Calculated properties

Al13TiO7N9 in #6 by r2SCAN => calculated bandgap 0.48 eV
YBi3O6 in #229 by r2SCAN => net spin moment 0.00 μB per atom
SrGeOSe2 in #19 by HSE06 => calculated bandgap 3.55 eV [experimental value: band gap 3.16 eV (UV-vis diffuse reflectance)]
Sc8Zr16AuC20SCl6 in #156 by r2SCAN => V/N 15.0 Å³ per atom